L21 Fe2VSn: calculated and measured properties

Volume. Calculations give 12.98 Å³/atom with revPBE+D3, 13.25 Å³/atom with vdW-DF3-opt2, 12.55 Å³/atom with LDA, 14.57 Å³/atom with B3LYP, 13.86 Å³/atom with BEEF-vdW, 13.09 Å³/atom with vdW-DF-cx, 13.76 Å³/atom with r²SCAN, 14.19 Å³/atom with PBE0, 14.25 Å³/atom with HSE, 13.3 Å³/atom with rev-vdW-DF2, 13 Å³/atom with GGA-PBEsol, 13.62 Å³/atom with GGA-PBE, 13.72 Å³/atom with HSEsol and 15.86 Å³/atom with LAK. In the lab it is 13.23 Å³/atom (diffraction).

Lattice constant a. Calculations give 6.109 Å with HSE, 5.925 Å with GGA-PBEsol, 6.032 Å with HSEsol, 6.101 Å with PBE0, 5.962 Å with vdW-DF3-opt2, 5.855 Å with LDA, 6.04 Å with r²SCAN, 6.078 Å with RPBE, 6.015 Å with r²SCAN+rVV10, 6.157 Å with vdW-DF2, 6.017 Å with GGA-PBE, 6.019 Å with r²SCAN+D4, 6.003 Å with r²SCAN+D3 and 6.061 Å with revPBE. Measurements give 5.959 Å (diffraction).